DFT results

crystal	space group	system	theory	remark	mean atomic volume [Å³/atom]	experiment
SbNO	I2_12_12_1, no. 24	uniaxial strain ε = -4.5% along [001]	hybrid DFT (HSE06)	-	20	-
CdBe2S2Se	R3m, no. 160	-	r2SCAN-L	-	19	-
α-N	Pa-3, no. 205	at 1.5 GPa	HSE06+D3	doubtful: the pseudopotential, basis or grid may have caused an error	18	-
InAl3PAs3	Pmm2	-	hybrid DFT (HSE06)	-	23	-
C10H18	P21/c	at 2 GPa	r2SCAN+D3(BJ)	-	6	C10H18 (P21/c) at ambient pressure: volume = 7.68 Å³/atom (100 K, diffraction)
Ni2CuTi5	Imm2	-	DFT (PBEsol)	-	14	-
BiSeI	P2_1/m, no. 11	-	DFT (LDA)	-	33	BiSeI (Pnma): volume = 32.34 Å³/atom (293 K, diffraction)
HfTi3Co2Au2	Cm, no. 8	at 15 GPa	DFT (r2SCAN)	-	15	-
MgGeS3	Pnma, no. 62	-	SG4	-	18	-
MnFeNi4Ga2	P4/mmm, no. 123	uniaxial strain ε = +3% along [001]	hybrid DFT (HSE06)	doubtful: it relaxed to a cell whose proportions differ from the given one's by over 8%	12	-
Ir7Pt	Fmm2, no. 42	uniaxial strain ε = -3% along [001]	PET-OMAD-S (machine-learned potential)	-	14	-
Ti3Au2In	P4/mmm, no. 123	at 16 GPa	DFT (PBEsol)	-	16	-
Sn4Ge7C5	Pm	-	DFT (PBEsol)	-	18	-
Au2SnSb	P4/mmm, no. 123	-	DFT (PBEsol)	-	23	-
BaCaCdSb2	Cmc21	+1% uniaxial strain along [100]	DFT (PBEsol)	-	32	-
Li2Se2SbPS2	Pm	-	PET-MAD-S 1.6 (machine-learned potential)	-	22	-